First-principles data

formula	space group	case	theory	remark	result	measured
MgCd3Te4(210) surface	P-43m	-	r²SCAN+rVV10	-	surface energy 0.5 J m-2	-
Rh3VO6	R3	-	r²SCAN+U	-	enthalpy of formation -1.4 eV per atom	-
K4In3AlP4	Pm	bands: hse06, direction: fastest, kelvin: 300, field: 100, length: 50	ensemble Monte Carlo (on r²SCAN's valleys corrected by HSE06)	with couplings borrowed from higher states	MC-simulated electron mobility μn along the applied field 140 cm2/V·s	-
YTaRhIrSb2	I212121	-	r²SCAN	-	ρ_calc 10.53 g/cc; energy above the convex hull of competing phases 3 meV per atom; cohesive energy of the solid 5.85 eV per atom	-
HfTi3O8	P-1	-	HSE06	-	calculated Eg^dir 4.18 eV	-
Rb3MgTiBr9	P63	-	r²SCAN	-	ρ_calc 3.81 g/cc; energy above the convex hull of competing phases 14 meV per atom; cohesive energy of the solid 3.21 eV per atom	-
AlMoO3	C2/m	temperature: 300	Boltzmann equation in PET-OMat, on a structure that the potential relaxed and DFT didn't	-	relative weight of the Wigner coherence term in κ_lat at 300 K (BTE with an ML interatomic potential) 0.46 %; four-phonon scattering rate normalized to the total rate for heat-carrying phonons at 300 K (BTE with MLP force constants) 3.3 %; phonon MFP at 50% of cumulative κL at 300 K from the Boltzmann transport equation with an MLIP 104.4 nm; phonon thermal conductivity along a at 300 K from the BTE with MLIP force constants 25.46 W/(m·K); lattice contribution to the thermal conductivity along b at 300 K (Boltzmann transport, ML interatomic potential) 51.00 W/(m·K); c-axis lattice thermal conductivity at 300 K from the Boltzmann transport equation with a machine-learned potential 32.83 W/(m·K)	-
HfTa3C2	Pm	-	r²SCAN	-	mean atomic volume 14 Å3/atom	-
LaDyTi2O5S2	I4mm	-	r²SCAN	-	mean atomic volume 15 Å3/atom	-
indium monosulfide	Fm-3m	-	r²SCAN	-	mean atomic volume 22 Å3/atom	InS (Pnnm): volume = 23.29 Å³/atom (diffraction)
Ba3Mg2As2F4	I4/mmm	-	HSE06	-	calculated bandgap energy 2.3 eV	-
hexagonal ditungsten trinitride	-	-	rev-vdW-DF2	-	magnetic moment 0.0 Bohr magnetons per atom	-